DFT results

Within vdW-DF3-opt1, PtZnLa2O6 in No. 148 is found to have a hole conductivity effective mass (directional harmonic mean) of 1.842 m_e. Nb_Ta in RhTaSi in No. 62 (on 1 of 8 sublattice sites) was studied in rev-vdW-DF2 (remark: doubtful: the average over energy may be far from the value at the Fermi level itself, and can even change the other way), where its density of states within about 0.4 eV of the Fermi energy equals 0.348 states/eV per atom. a (100)-oriented MnCd4S4Se surface in No. 82 (d_slab = 18.3 Å) was studied in hybrid DFT (HSE06), where its valence band maximum below the vacuum level equals 6.14 eV. Within PBEsol+SOC, Ru_Zn in chalcopyrite zinc silicon phosphide in No. 122 (6.25% Ru-doped) is found to have a total spin moment per cell of 1.996 μB, a max. atomic spin moment m_s of 0.778 μB and a magnitude of the largest atomic orbital magnetic moment of 0.016 μB. Within SevenNet-0 (machine-learned potential), H_O (site 3 of 4) in monocalcium aluminate in No. 11 (on 1 of 16 sublattice sites) is found to have a substitutional energy of 5.85 eV. In the lab, bulk CaF2 (Fm-3m) shows a smallest direct gap of 12.1 eV (far-UV reflectance). Within DFT (LDA), the (311) surface of CaF2 in Fm-3m (4.9 Å film) is found to have a theoretical direct band gap of 5.357 eV. Within DFT (r2SCAN), Al substituting for Si in a sheet of SiTe2 (1 in 8) is found to have a substitutional energy of -0.44 eV. Within HSE12s, In2NAs in No. 26 is found to have a density of states within about 0.4 eV of the Fermi energy of 0.049 states/eV per atom. The (110) surface of SnGe3 in Pmm2 (3.5 Å film, hydrogen-capped) was studied in PET-MAD-S 1.6 (machine-learned potential), where its γ (relative to bulk and molecular H2) equals 0.539 J m⁻². Within DFT-PBEsol, Ag2Au5Pd2 in No. 12 is found to have a V/N of 16.3 Å³/atom. Within hybrid DFT (HSE06), a (010)-oriented PtYbGe surface in No. 62 (d_slab = 8.7 Å) (remark: doubtful: it includes the strain energy of another functional's geometry) is found to have a γ_surf of 1.12 J m⁻². Al2CoIr in No. 123 was studied in DFT (r2SCAN) (remark: doubtful), where its V/N equals 12.5 Å³/atom. Ga3Fe4Ge in No. 123 was studied in DFT-PBEsol, where its unit-cell edge length a equals 2.847 Å, its c-axis lattice parameter equals 11.41 Å, its density ρ equals 9.064 g/cm^3, its ⟨d_NN⟩ equals 2.456 Å and its average distance between Ga and its 8 nearest neighbours equals 2.479 Å. a (10-11)-oriented Mn6ZrGe6 surface in No. 191 (d_slab = 11.5 Å) was studied in DFT (r2SCAN) (remark: doubtful), where its γ_surf equals 1.46 J m⁻². a (100)-oriented dicalcium plumbide surface in No. 62 (d_slab = 14.7 Å) was studied in HSEsol, where its valence band maximum below the vacuum level equals 2.85 eV. The (100) surface of MgCdZn2O4 in I-4m2 (11.1 Å film) was studied in hybrid DFT (HSE06), where its theoretical direct band gap equals 2.522 eV. Within DFT-PBEsol, a (010)-oriented Sn2Zn2Sr surface in No. 11 (d_slab = 6.8 Å) is found to have a theoretical bandgap of 0.00 eV. Al_P⁰ in Al2In2PSb3 in No. 6 (32-atom cell, chemical potentials of the pure elements) was studied in PET-OMat-S (machine-learned potential), where its defect formation energy equals 1.78 eV. Ge_In in indium bismuthide in No. 129 (on 1 of 16 sublattice sites) was studied in hybrid DFT (HSE06) (remark: doubtful: it includes the strain energy of another functional's geometry), where its substitutional energy equals 0.60 eV. Au_Cd (next to 4 S) in Cd3Mg2S4Te in No. 119 (on 1 of 15 sublattice sites) was studied in MS0, where its total spin moment per cell equals 1 μB and its max. atomic spin moment m_s equals 0.183 μB. Within PBEsol+DMFT, Va_V⁰ (7-fold site) in V2Se3 in No. 12 (cell size N_atoms = 30) is found to have a long-time d-shell moment in the paramagnet (maximum over sites) of 0.450 μB and a largest equal-time local magnetic moment of any d shell of 1.917 μB. Within DFT (LDA), v_Ca⁰ in CaRb4Br6 in No. 167 (44-atom cell, chemical potentials of the pure elements) (remark: doubtful: it includes the strain energy of another functional's geometry) is found to have a defect formation energy of 8.87 eV. ordered Cs0.25K0.75Au in No. 229 was studied in DFT-PBEsol, where its transverse elastic wave velocity in the polycrystal equals 1.156 km s⁻¹ and its θ_D from the mean sound velocity equals 121.8 K. Within DFT-PBEsol, a neutral Ru vacancy (14-fold site) in Ru6GeSi5 in Pmmm (24-atom cell, from the pure elements) is found to have a defect formation energy of 2.22 eV.